First-principles data

crystal; space group; method; atomic volume [Å³/atom]; measured
rhombohedral YCoH6 (yttrium cobalt hydride); #166; HSE06; 7.3; -
rhombohedral caesium hexafluorobromate; #166; mBEEF; 18.7; CsBrF6 (R-3): volume = 17.48 Å³/atom (diffraction)